Simulation summary

When Cd2GaTb in Fm-3m, no. 225 is calculated with DFT (PBE), the mean Fermi velocity is 2.055 10⁵ m/s, the spin polarisation near the Fermi level is -65.69 % and the largest spin moment on one atom is 6.469 μB.
We ran PET-OMAD-S (machine-learned potential) on C4Ge2Li in Amm2, no. 38 (remark: doubtful: it relaxed to a cell whose proportions differ from the given one's by over 8%) and found that its lowest optical phonon at the zone centre (negative if imaginary) is -65.04 cm⁻¹.
We ran PET-OMat-S (machine-learned potential) on Ni5Sc in P6/mmm, no. 191 (-0.8% uniaxial strain parallel to [0001]) and found that its volume is 12.7 Å³/atom. As measured, unstrained Ni5Sc (P6/mmm) has a volume of 12.34 Å³/atom (diffraction).
When Al3As2BSb2 in Pmm2, no. 25 is calculated with SCAN, the volume is 23.2 Å³/atom.